First-principles data

AlB<sub>3</sub>N<sub>4</sub> (space group Cm, monoclinic) by SCAN0 -> calculated direct band gap 3.877 eV
Sb<sub>2</sub>Se<sub>5</sub>Si<sub>2</sub>Te (space group P1, triclinic) by r2SCAN+D3(BJ) -> calculated direct band gap 0.817 eV
O<sub>6</sub>Sb<sub>2</sub>SnSr (space group R3, rhombohedral), uniaxially strained by +4.5% along [0001] by GW (G0W0@r2SCAN) -> calculated direct band gap 4.929 eV
Mg2Pb2SnS5 (space group R3m), -1.2% uniaxial strain along [0001] by MS0 -> calculated direct band gap 1.041 eV
AsIr<sub>2</sub>SbSe<sub>2</sub> (space group P2<sub>1</sub>, monoclinic) by r2SCAN+D3(BJ)-ATM -> calculated direct band gap 1.717 eV
C<sub>2</sub>O<sub>2</sub>Rb (space group C2/m, monoclinic), in the CsC<sub>2</sub>O<sub>2</sub> lattice by DD-RSH-CAM -> calculated direct band gap 6.361 eV
Cd<sub>2</sub>P<sub>4</sub>SiSn (space group I-4, tetragonal), +2.4% equibiaxial strain in (110) by HSE -> calculated direct band gap 1.665 eV
C<sub>4</sub>Sn<sub>2</sub>TiZr (space group P3m1, trigonal) by r2SCAN+rVV10 -> calculated direct band gap 1.561 eV
BBaFMgO<sub>3</sub> (space group P-6, hexagonal) by r²SCAN -> calculated direct band gap 5.694 eV
YVN2 (space group R-3m), on the lattice of YTaN2 by HSE (remark: doubtful: the cell isn't fully relaxed) -> calculated direct band gap 0.539 eV
Se<sub>3</sub>TeZn<sub>4</sub> (space group R3m, rhombohedral) by r2SCAN+SOC -> calculated direct band gap 0.747 eV
magnesium telluride (MgTe) (space group F-43m, cubic), +1.6% equibiaxial strain in (001) by DD-RSH-CAM -> calculated direct band gap 3.495 eV; vs experiment: unstrained MgTe (F-43m): band gap = 3.5 eV (quoted in the Experimental column of Table 1)
AgKMgTe<sub>2</sub> (space group I-4m2, tetragonal) by HSE -> calculated direct band gap 2.327 eV
Al<sub>4</sub>AsP<sub>2</sub>Sb (space group Amm2, orthorhombic), under biaxial strain of +1.5% in the (001) plane, other dimensions fixed by M06-2X -> calculated direct band gap 3.479 eV
Ga<sub>5</sub>InSb<sub>6</sub> (space group R3, rhombohedral), under biaxial strain of +2% in the (0001) plane, other dimensions fixed by r2SCAN0 -> calculated direct band gap 1.066 eV
rocksalt sodium bromide (space group Fm-3m, cubic), uniaxially strained by -1% along [110] by LDA+SOC -> calculated direct band gap 3.667 eV; vs experiment: unstrained NaBr (Fm-3m): band gap = 7.1 eV
AsCl<sub>4</sub>FFr<sub>2</sub>O (space group I4mm, tetragonal), uniaxially strained by -1.6% along [001] by GGA-PBEsol -> calculated direct band gap 1.842 eV
lutetium hafnate (Lu<sub>2</sub>Hf<sub>2</sub>O<sub>7</sub>) (space group C2/m, monoclinic), in the La<sub>2</sub>Hf<sub>2</sub>O<sub>7</sub> lattice by r²SCAN -> calculated direct band gap 4.459 eV
CdF<sub>6</sub>Rb<sub>2</sub>Zn (space group Fm-3m, cubic) by DD-RSH-CAM -> calculated direct band gap 9.355 eV
BiLaNa<sub>2</sub>S<sub>3</sub>Te (space group Pm, monoclinic), uniaxially strained by -0.5% along [001] by r2SCAN0 -> calculated direct band gap 3.505 eV
MgGaAlSeS2Te (space group P1), +1.6% biaxial strain in the (001) plane by HSE -> calculated direct band gap 2.986 eV, energy difference ΔE with respect to the unstrained lattice 1.799 meV per atom, mean in-plane stress σ<sub>∥</sub> (positive = tensile) 0.691 GPa
AgAl<sub>2</sub>CuS<sub>4</sub> (space group I-42m, tetragonal), in the AgCuAl<sub>2</sub>Se<sub>4</sub> lattice by r²SCAN -> calculated direct band gap 1.106 eV
Mg<sub>2</sub>SeTe<sub>3</sub>Zn<sub>2</sub> (space group P-4m2, tetragonal), +2.25% shear, axes [100] and [001] by GGA-PBEsol -> calculated direct band gap 1.538 eV
FrLuS2 (space group P63/mmc) by GGA-PBEsol -> calculated direct band gap 2.235 eV